Within PBEsol, FeNi2Ga (P4/mmm) (at 7.5 GPa) is found to have an electronic density of states near the Fermi level (within about 0.2 eV) of 0.883 states/eV per atom, a mean magnitude of the group velocity on the Fermi surface of 2.013 10⁵ m/s, a spin polarization near the Fermi level of -74.44 %, a largest atomic spin magnetic moment of 2.333 μ_B, a magnetocrystalline anisotropy energy (MAE, easy axis positive) of 0.071 meV/atom and a magnetocrystalline anisotropy energy density (positive for an easy axis) of 1.037 MJ/m³.

CdNiLa (P-62m) was studied in vdW-DF2, where its E_form equals -0.43 eV per atom.

Experiment gives GeS2 (P21/c) a formation enthalpy of -125 kJ/mol (at 298 K, by fluorine bomb calorimetry). GeS2 (P41212) was studied in r2SCAN, where its E_form equals -0.35 eV per atom.

Within GW (G0W0 from PBEsol), L12 Ni3Pt (spins ferromagnetic) is found to have an electronic density of states near the Fermi level (within about 0.4 eV) of 1.479 states/eV per atom and a spin polarization near the Fermi level of -62.56 %.

Within r2SCAN, Sn3Pb2O8 (C2/m) is found to have a modulus of rigidity (Hill average) of 32.52 GPa, a Hill Young's modulus EH of 84.77 GPa, a ν (Hill average) of 0.304, a polycrystalline longitudinal sound velocity of 3.971 km/s and a transverse wave speed cT in a polycrystalline solid of 2.109 km/s.

C4N5S3 (P-1) was studied in rev-vdW-DF2, where its electronic density of states near the Fermi level (within about 0.4 eV) equals 0.185 states/eV per atom.

AgIrCoTi (P4222) was studied in PBEsol, where its V/N equals 14.1 Å³ per atom.

Sn2Sc3N4 (R-3m) was studied in PET-OMAD-S (machine-learned potential), where its V/N equals 15.6 Å³ per atom.

Pb3GeO (Pm-3m) was studied in AM05, where its calculated energy band gap equals 0.00 eV.

Within PET-MAD-S 1.6 (machine-learned potential), BaSbAs2 (C2/m) is found to have a modulus of rigidity (Hill average) of 19.94 GPa, a Hill Young's modulus EH of 49.84 GPa, a ν (Hill average) of 0.250, a polycrystalline longitudinal sound velocity of 3.268 km/s, a transverse wave speed cT in a polycrystalline solid of 1.887 km/s and a Debye characteristic temperature from elastic data of 200.0 K.

Within r2SCAN, CoScBC (Pmc21) is found to have a V/N of 11.0 Å³ per atom.

SrTe3 (P-421m) was studied in AM05, where its V/N equals 31.4 Å³ per atom.

In the lab, unstrained Sr3SiO (Pnma) shows a band gap of 0.84 eV (powder, diffuse reflectance). Sr3SiO (Pnma) (+2.4% biaxial strain in the (001) plane) was studied in SCAN0, where its calculated energy band gap equals 1.64 eV.

Within PET-OMAD-S (machine-learned potential), In2AuSrGe (I4mm) is found to have an E_form of -0.50 eV per atom.

C16H22N2O4S (P1) was studied in optB88-vdW, where its CBM effective mass equals 2.16 m₀.

In3AlP2Sb2 (P3m1) (+1% biaxial strain in the (10-10) plane) was studied in PBEsol, where its power reflection coefficient at 589 nm equals 41.35 %, its index of refraction n for 589 nm light equals 4.370, its Im(ñ) at 589 nm equals 0.984, its index of refraction n for 193 nm light equals 0.876 and its Im(ñ) at 193 nm equals 2.299.

Within PBEsol, WTa7 (C2/m) is found to have a V/N of 17.4 Å³ per atom.

Within BEEF-vdW, W3Sc4S (Cmmm) is found to have an E_form of 0.34 eV per atom.

Within CHGNet 0.3.0 (machine-learned potential), FeCoSi (Pnma) (at 10 GPa) is found to have a V/N of 10.2 Å³ per atom.

V10SrO15 (Cmce) (+1% uniaxial strain along [010]) was studied in MACE-MPA-0 (machine-learned potential) (remark: doubtful: it relaxed to a cell whose proportions differ from the given one's by over 8%), where its E_strain equals 0.524 meV/atom and its tension-positive uniaxial stress equals 1.524 GPa.

In2Ga3N4Sb (Cm) was studied in MACE-MPA-0 (machine-learned potential), where its min. optical phonon freq. at Γ (imag. as negative) equals 60.43 cm-1.

Measurements on Mo2N (I41/amd) find a volume of 11.76 Å³/atom (diffraction). tetragonal Mo2N was studied in LDA, where its V/N equals 11.6 Å³ per atom.

Within PBE, Mn2Zr3SiSn3 (P63/mcm) is found to have an E_form of -0.36 eV per atom.

Within PBEsol, NbCo6Ag5 (Cmmm) is found to have a polycrystalline longitudinal sound velocity of 5.013 km/s, a transverse wave speed cT in a polycrystalline solid of 2.564 km/s and a Debye characteristic temperature from elastic data of 358.9 K.

Within HSE06, Ni2Pt3Co2 (I4mm) (+1.2% uniaxial strain along [110]) is found to have an electronic density of states near the Fermi level (within about 0.2 eV) of 0.370 states/eV per atom, a spin polarization near the Fermi level of -31.19 %, a largest atomic spin magnetic moment of 2.461 μ_B, an E_strain of -7.715 meV/atom and a tension-positive uniaxial stress of 0.104 GPa.

ordered Cd0.8Zn0.2Se (I-4) (-1.2% biaxial strain in the (001) plane) was studied in r2SCAN, where its CBM effective mass equals 0.10 m₀.

B1 YTe was studied in PBEsol, where its electronic density of states near the Fermi level (within about 0.2 eV) equals 0.569 states/eV per atom, its mean magnitude of the group velocity on the Fermi surface equals 7.877 10⁵ m/s, its modulus of rigidity (Hill average) equals 25.06 GPa, its Hill Young's modulus EH equals 67.05 GPa, its single-crystal elastic constant C11 equals 178.3 GPa and its single-crystal elastic constant C12 equals 14.24 GPa.

MnCs3O4 (I-42m) was studied in HSE06, where its theoretical density equals 4.434 g/cm³, its mean nearest-neighbour (NN) spacing equals 2.184 Å, its a-axis length equals 7.093 Å, its unit-cell edge length c equals 7.707 Å and its average of the 4 shortest interatomic distances from the Mn site equals 1.692 Å.

Within PBEsol, Pd3Co3Fe (R3m) is found to have an E_form of 0.11 eV per atom.

AlScTe3 (Cmc21) was studied in evGW0@r2SCAN, where its calculated energy band gap equals 2.03 eV.

Within HSE06, Ga2Rh4CrCd (P4/mmm) is found to have a largest atomic spin magnetic moment of 3.157 μ_B.

PtAgB (P-3m1) (-3% uniaxial strain along [11-20]) was studied in r2SCAN (remark: doubtful: the cells may differ in a second way, such as a distortion that only some of them made, so their differences needn't come from the stated change), where its electronic density of states near the Fermi level (within about 0.4 eV) equals 0.347 states/eV per atom.